DFT results

[DFT (PBEsol)] BaNi2Cd (R-3m): formation enthalpy = -0.04 eV per atom
[MACE-MPA-0 (machine-learned potential)] V2MoFe (F-43m): lowest zone-center optical phonon frequency (negative if imaginary) = 206.4 1/cm
[DFT-LDA] cubic AgAlGe (#216): DOS within ~0.2 eV of E_F = 0.233 states/eV per atom, average v_F = 8.489 10⁵ m/s, C11 = 88.07 GPa, C12 = 83.46 GPa, C44 = -4.68 GPa
[SevenNet-l3i5+D3(BJ) (machine-learned potential)] LaScCu2O4 (P-3m1): Voigt–Reuss–Hill shear modulus = 20.45 GPa, isotropic Young's modulus in the Voigt–Reuss–Hill (VRH) scheme = 57.66 GPa, C11 = 126.8 GPa, C12 = 66.12 GPa, C13 = 93.51 GPa, C33 = 289.7 GPa
[r2SCAN meta-GGA] cubic La₃NiO (#221): lowest zone-center optical phonon frequency (negative if imaginary) = -61.50 1/cm
[DFT (PBEsol)] rhombohedral Cs₂H₉Mg₃Rb (#166), uniaxial strain ∥ [112̄0]: -1%: lowest zone-center optical phonon frequency (negative if imaginary) = 56.79 1/cm
[DD-RSH-CAM] monoclinic Al₂SSe₂ (#12): theoretical E_g^dir = 2.250 eV
[r2SCAN meta-GGA] alpha-cristobalite SiO2 (P41212): theoretical VBM–CBM gap = 6.34 eV; vs experiment: SiO2 (amorphous, fused silica): band gap = 9.0 eV (298 K)
[DFT-LDA] trigonal Al₃As₆GaIn₂ (#157) (remark: doubtful: it includes the strain energy of another functional's geometry): formation enthalpy = -0.34 eV per atom
[mTASK] monoclinic Gd₂Si₂O₇ (gadolinium disilicate) (#12): highest spin magnetic moment among all atomic sites = 6.772 μB
[MACE-MPA-0 (machine-learned potential)] hexagonal Al₃CuSn₂Y₃ (#189): lowest zone-center optical phonon frequency (negative if imaginary) = 74.58 1/cm
[PET-OMat-S (machine-learned potential)] orthorhombic RuW₅ (#65): formation enthalpy = 0.13 eV per atom
[DFT (PBEsol)] rhombohedral Cd₄S₂Se₃Zn (#160), +2% biaxial strain in (0001), no Poisson relaxation: elastic strain energy = 7.587 meV/atom, direction-averaged in-plane stress σ_ip (positive for tension) = 2.285 GPa
[DFT-LDA] trigonal AgGa₂Pd₂Y (#164): DOS within ~0.2 eV of E_F = 0.446 states/eV per atom
[PET-MAD-S 1.6 (machine-learned potential)] trigonal Ge₂Pb (#164) (remark: metallic, and in good metals electrons carry most of the heat; the lattice part leaves out scattering by electrons, so may be too high): lowest zone-center optical phonon frequency (negative if imaginary) = 26.83 1/cm, mean phonon thermal conductivity κ_ph at a temperature of 300 K = 7.029 W/m·K, lattice thermal conductivity perpendicular to the c axis at 300 K = 8.241 W/m·K, lattice thermal conductivity κ_L along c at 300 K = 4.604 W/m·K, orientation-averaged phonon thermal conductivity at 300 K for isotopically pure material = 7.210 W/m·K
[GAM] YNi4Ga (Cmmm): DOS within ~0.2 eV of E_F = 0.581 states/eV per atom
[DFT (PBEsol)] tetragonal Al₄Ba₂Eu₂Ga₃In (#107): C13 = 25.60 GPa, C33 = 43.45 GPa, C44 = 20.65 GPa, highest spin magnetic moment among all atomic sites = 6.847 μB, VRH Poisson's ratio = 0.229, aggregate compressional wave velocity V_P = 3.496 km/s
[PET-MAD-S 1.6 (machine-learned potential)] orthorhombic CrTi₂ (#63), uniaxial strain ∥ [010]: +2.4% (remark: without LO-TO splitting): highest optical phonon frequency at Γ = 266 1/cm
[r²SCAN+SOC] triclinic AlCdGaS₂SeTe (#1): formation enthalpy = -0.84 eV per atom
[DFT (PBEsol)] rhombohedral CdMg₃Se₂Te₂ (#160): theoretical VBM–CBM gap = 1.11 eV
[HISS] tetragonal As₂CuGe (#122): theoretical VBM–CBM gap = 0.00 eV
[DFT (PBEsol)] orthorhombic AgPdSn (#38): incompressibility = 117 GPa
[DFT (PBEsol)] rhombohedral MgSe₄Zn₃ (#160): atomic volume = 23.3 Å³/atom
[GW (G₀W₀@HSE06)] orthorhombic GaMgO₄Y (#74): theoretical E_g^dir = 5.218 eV
[HSE06 hybrid DFT] tetragonal Cl₄InK (#82) (remark: doubtful: it relaxed to a cell whose proportions differ from the given one's by over 8%; without LO-TO splitting): highest optical phonon frequency at Γ = 324 1/cm
[DD-r²SCANH] r-BS (R-3m): theoretical E_g^dir = 4.473 eV
[rVV10] trigonal S₂Se₄Sn₂Ti (#164): C44 = 7.21 GPa, VRH Poisson's ratio = 0.288
[PET-MAD-S 1.6 (machine-learned potential)] monoclinic Al₂Cu₂S₃Te (#5) (remark: without LO-TO splitting): highest optical phonon frequency at Γ = 419 1/cm
[vdW-DF-C09] tetragonal CuMg₅Y (#123): formation enthalpy = -0.01 eV per atom
[PET-MAD-S 1.6 (machine-learned potential)] tetragonal CNbTi (#129): incompressibility = 182 GPa
[PBEsol+D3] monoclinic nitrogen(IV) oxide (#14), under 2 GPa (remark: without LO-TO splitting): highest optical phonon frequency at Γ = 1775 1/cm; vs experiment: NO2 (Im-3) at ambient pressure: highest zone-centre phonon = 1724 cm⁻¹ (Raman)
[Stillinger-Weber (force field)] rhombohedral Cd₈S₆SeTe (#160): lowest zone-center optical phonon frequency (negative if imaginary) = 29.33 1/cm